Simulation summary

According to PBE, the Mo_Ta defect in TaNbO5 (space group Pm) (1 in 4) (remark: doubtful) has a highest spin moment of any atom of 0.781 μB.

According to LDA, a sheet of MnP2SnS6 (space group C2) (1 layer) has a highest spin moment of any atom of 4.062 μB and a direction-averaged hole mass m_h (harmonic mean) of 0.715 m_e.

At the r2SCAN level, H4MnO2Br2 (space group C2/m) (remark: not the ground state) shows a highest spin moment of any atom of 4.543 μB.

At the BLYP level, NaFeO2 (space group C2/m) shows a highest spin moment of any atom of 3.707 μB. In experiments on NaFeO2 (β, Pna21), the ordered moment is 4.2 μB (for Fe, 290 K).

At the HSEsol level, TiVO4 (space group Pmc2_1) shows a highest spin moment of any atom of 1.045 μB.

At the PBEsol level, the neutral Va_Y defect in Y3SiF5 (space group P-62m) (27-atom cell) shows a highest spin moment of any atom of 0.086 μB.

At the r2SCAN level, a (10-11) slab of Gd2O2Se (space group P-3m1) (12.0 Å film) shows a highest spin moment of any atom of 6.858 μB.

At the LDA level, the (001) surface of K2MnF4 (space group I4/mmm) (19.7 Å film) shows a highest spin moment of any atom of 4.857 μB.

According to r2SCAN, CsCrF4 (space group P-62m) has a highest spin moment of any atom of 2.334 μB.

At the PBEsol level, the (110) surface of CrTaO4 (space group I41md) (7.0 Å film) shows a highest spin moment of any atom of 2.297 μB.

At the PBEsol level, the (110) surface of Fe3Si (space group Fm-3m) (5.9 Å film) shows a highest spin moment of any atom of 2.544 μB.

At the r2SCAN level, a (010) slab of ZrVSe4 (space group Pc) (6.3 Å film) shows a highest spin moment of any atom of 1.156 μB.

According to r2SCAN, the neutral Va_In defect (site 2 of 5) in In5AlN6 (space group P3m1) (36-atom cell) (remark: doubtful) has a highest spin moment of any atom of 0.596 μB.

At the r²SCAN+D3(BJ)-ATM level, the Zr_Y defect (site 1 of 3) in LaY3O6 (space group P3m1) (1 in 12) shows a highest spin moment of any atom of 0.154 μB.

At the LDA+U level, H2NiO2 (space group P-3m1) shows a highest spin moment of any atom of 1.702 μB. In the lab, it shows an ordered moment of 2 μB (beta, brucite type, powder, for Ni, neutron diffraction).

According to rVV10, MnCl3 (space group P3_212) (remark: not the ground state) has a highest spin moment of any atom of 3.451 μB.

At the r²SCAN+rVV10 level, gaspéite (NiCO3) shows a highest spin moment of any atom of 1.690 μB. Experiment gives NiCO3 (R-3c) an ordered moment of 1.9 μB (for Ni, at 4.5 K, by neutron diffraction, on a powder).

At the PBEsol level, the (11-20) surface of KCrS2 (space group R-3m) (5.4 Å film) shows a highest spin moment of any atom of 2.757 μB.

At the PBEsol level, CrGaO3 (space group R32) shows a highest spin moment of any atom of 2.646 μB.

At the r²SCAN+rVV10 level, LiSrTiH6 (space group F-43m) shows a highest spin moment of any atom of 0.519 μB.

According to revPBE+D3, Cu substituting for Pb in a sheet of PbSn3O4 (1 in 4) has a highest spin moment of any atom of 0.521 μB.

At the PBEsol level, HfNbTiGeO8 (space group P222) shows a highest spin moment of any atom of 0.298 μB.

According to BLYP, HfTi2VO8 (space group Pm) has a highest spin moment of any atom of 0.890 μB.

According to PBE, CuAlCr4S8 (space group F-43m) has a highest spin moment of any atom of 2.729 μB. In the lab, it shows an ordered moment of 2.2 μB (for Cr, 2 K, powder neutron diffraction).

According to HSE03, InGaCuO4 (space group R3m) has a highest spin moment of any atom of 0.772 μB.

At the r2SCAN level, the F_O defect (site 2 of 3) in Li5TaO5 (space group C2/m) (20% F) shows a highest spin moment of any atom of 0.408 μB.

According to PBE, a (111) slab of Co3Cu (space group Pm-3m) (8.2 Å film) has a highest spin moment of any atom of 1.776 μB.

According to PBE, the S_I defect (8-fold site) in Li4PbSe2I2 (space group P4/mmm) (1 in 8) has a highest spin moment of any atom of 0.060 μB.

According to TPSS, an ultrathin sheet of CoCl2 (space group P-3m1) (1 layer) has a highest spin moment of any atom of 2.544 μB.

At the r2SCAN level, the Te_Cl defect in H4CoO2Cl2 (space group C2/m) (12.5% Te) shows a highest spin moment of any atom of 2.654 μB.

According to LDA, MnPd (space group Pm-3m) has a highest spin moment of any atom of 3.543 μB. As measured, MnPd (P4/mmm) has an ordered moment of 4.4 μB (for Mn, neutron diffraction).

According to PBEsol, SrPbNiWO6 (space group F-43m) has a highest spin moment of any atom of 1.580 μB.